First-principles data

crystal & symmetry & method & average volume per atom [Å^3/atom] & experiment \\
\hline
SnCu₂BeSe₄ & Ama2 & PET-OMat-S (machine-learned potential) & 22 & - \\
Hg₂GeSiAs₄ & Aem2 & DFT-PBEsol & 25 & - \\
CrAgLiO₄ & I-4 & DFT-r2SCAN & 15 & - \\
BiAuCa & P6₃mc & DFT-PBEsol & 25 & BiAuCa (F-43m): volume 26.80 Å³/atom (diffraction) \\